First-principles data

Task: estimate the PET-OMAD-S (machine-learned potential) result for MgCo6Ge6 in P6/mmm.
Answer: volume per atom 12.7 Å^3/atom
In the lab, it shows a volume of 13.27 Å³/atom (diffraction).

Task: estimate the PET-MAD-S 1.6 (machine-learned potential) result for Hf<sub>2</sub>Ge in I4/mcm (-1.5% biaxial strain in the (100) plane).
Answer: volume per atom 18.7 Å^3/atom

Q: What does MACE-MPA-0 (machine-learned potential) give for Ga<sub>7</sub>P<sub>6</sub>As in Imm2 (+1% uniaxial strain along [100])?
A: The volume per atom is 21.3 Å^3/atom.

Task: estimate the SevenNet-0 (machine-learned potential) result for Ir.
Answer: volume per atom 14.6 Å^3/atom
Measurements on it find a volume of 14.15 Å³/atom (diffraction).

Q: What does MACE-MPA-0 (machine-learned potential) give for MoSn3S8 in R-3m (-3.6% biaxial strain in the (11-20) plane)?
A: The volume per atom is 22.2 Å^3/atom.

Task: estimate the revPBE+D3(BJ) result for In<sub>3</sub>AsSb<sub>2</sub> in Imm2.
Answer: volume per atom 32.4 Å^3/atom

Task: estimate the PBEsol result for Sr<sub>2</sub>ZrPbO<sub>6</sub> in P4/mmm.
Answer: volume per atom 14.6 Å^3/atom

Q: What does PBE give for galena (PbS) in Fm-3m?
A: The volume per atom is 27.0 Å^3/atom.
Experiment gives it a volume of 26.06 Å³/atom (250 K, diffraction).

Task: estimate the PET-OMat-S (machine-learned potential) result for alpha-Sn<sub>2</sub>P<sub>2</sub>O<sub>7</sub>.
Answer: volume per atom 16.3 Å^3/atom
When Sn2P2O7 (P-1) is measured, the volume is 15.01 Å³/atom (93 K, diffraction).

Task: estimate the MACE-MPA-0 (machine-learned potential) result for SiO2 in P1.
Answer: volume per atom 17.5 Å^3/atom
When SiO2 (P1) is measured, the volume is 14.74 Å³/atom (diffraction).

Q: What does PBEsol give for Na<sub>2</sub>YSe<sub>2</sub>F in Cmmm?
A: The volume per atom is 23.6 Å^3/atom.

Task: estimate the MACE-MPA-0 (machine-learned potential) result for RuIrO<sub>4</sub> in P2<sub>1</sub>/c (-4.5% biaxial strain in the (001) plane).
Answer: volume per atom 9.6 Å^3/atom

Task: estimate the MACE-MPA-0 (machine-learned potential) result for MgHf2O5 in Cmcm.
Answer: volume per atom 13.6 Å^3/atom

Task: estimate the r2SCAN result for V<sub>3</sub>Sb<sub>2</sub> in R-3m.
Answer: volume per atom 17.8 Å^3/atom

Q: What does PET-OMat-S (machine-learned potential) give for ordered Ge<sub>0.75</sub>Si<sub>0.25</sub> in P3m1?
A: The volume per atom is 22.9 Å^3/atom.

Q: What does r2SCAN give for La4Y2O9 in R3?
A: The volume per atom is 15.5 Å^3/atom.

Task: estimate the vdW-DF-cx result for Ba2TiTaO6 in P4/mmm (-2.25% biaxial strain in the (001) plane).
Answer: volume per atom 12.8 Å^3/atom

Task: estimate the PBE result for Mg7Ti in P-6m2 (+1.5% biaxial strain in the (0001) plane).
Answer: volume per atom 22.5 Å^3/atom

Q: What does PET-OMAD-S (machine-learned potential) give for KCuH3 in I4/mcm?
A: The volume per atom is 11.1 Å^3/atom.

Task: estimate the LDA result for Al3As2Sb in Cm (+3% biaxial strain in the (001) plane).
Answer: volume per atom 25.4 Å^3/atom

Q: What does LDA give for ordered Mg<sub>0.5</sub>Zn<sub>0.5</sub>O in R-3m?
A: The volume per atom is 9.2 Å^3/atom.

Task: estimate the MEAM (force field) result for NiFe in Cm.
Answer: volume per atom 11.5 Å^3/atom
Experimentally, NiFe (P4/mmm) has a volume of 11.49 Å³/atom (diffraction).

Q: What does PBEsol give for Zr2MoN3 in P-3m1?
A: The volume per atom is 11.1 Å^3/atom.

Task: estimate the rev-vdW-DF2 result for TaC in R3m.
Answer: volume per atom 12.9 Å^3/atom
In experiments on TaC (Fm-3m), the volume is 11.04 Å³/atom (diffraction).